DFT results

Formula; Space group; Case; Theory; Remark; Result; lab value
GaAlAsSb; R3m; +1.5% shear strain between [11-20] and [0001]; DFT-HSE06; -; calculated smallest direct gap 0.474 eV; -
Ba₃SrIn₄N₄; I4mm; -; r2SCAN+SOC; -; volume 23.2 Å³/atom; -
HfTaGaC; P-3m1; +1% biaxial strain in the (11-20) plane; rev-vdW-DF2; -; density of states within about 0.2 eV of the Fermi level 0.288 states/eV per atom; -
Ga2Al3N5; R3m; -; DFT-HSE06; -; calculated smallest direct gap 4.201 eV; Al0.6Ga0.4N (alloy, wurtzite, P63mc): band gap = 4.72 eV (film, 295 K, optical transmission)
AlBiCl₆; P312; -; vdW-DF; without LO-TO splitting; highest zone-center phonon 331 cm-1; -
Y₂Pt₃Si; R-3m; on the lattice of Y2Rh3Si; DFT-r2SCAN; -; resistivity times mean free path, ρλ (along c) 8.528 10⁻¹⁶ Ω m²; -
InGa6As5Sb2; Imm2; -; DFT-r2SCAN; without LO-TO splitting; highest zone-center phonon 266 cm-1; -
Al₂BAs₃; I-4m2; -; SCAN+rVV10; -; volume 19.5 Å³/atom; -
La₂Pt₂SbP; P3m1; -; DFT-PBEsol; doubtful; "resistivity from phonons at 300 K (in the basal plane) 60.65 μΩ cm; resistivity from phonons at 300 K (along c) 423.9 μΩ cm; electron-phonon coupling constant λ 0.337; electrons' mean free path at 300 K 4.700 nm"; -
CaCdYZn; P4mm; on the lattice of CaMgYZn; DFT-r2SCAN; -; calculated band gap 0.00 eV; -
BeHgCdSe₃; Imm2; -; LMBJ; -; hole mass (harmonic mean over directions) 0.362 m_e; -
CuHg₂InS₄; Cm; on the lattice of CuHg2InSe4; MACE-MPA-0 (machine-learned potential); "doubtful: this method may have relaxed the cell to another structure than the given one; without LO-TO splitting"; highest zone-center phonon 268 cm-1; -
ordered Ta₀.₅Nb₀.₅Cr₂; I-4m2; -; HSE12s; -; volume 13.4 Å³/atom; -
YAl2; P6/mmm; +2% biaxial strain in the (0001) plane, other dimensions held; TPSS; -; "density of states within about 0.2 eV of the Fermi level 0.417 states/eV per atom; mean Fermi velocity 5.716 10⁵ m/s; mean in-plane stress, positive in tension 3.846 GPa"; -
Hg₄SSeTe₂; R-3m; at 1.5 GPa; DFT-PBEsol; -; density of states within about 0.2 eV of the Fermi level 0.546 states/eV per atom; -
Al₂BPAs₂; P3m1; at 3 GPa; SCAN+rVV10; -; volume 18.4 Å³/atom; -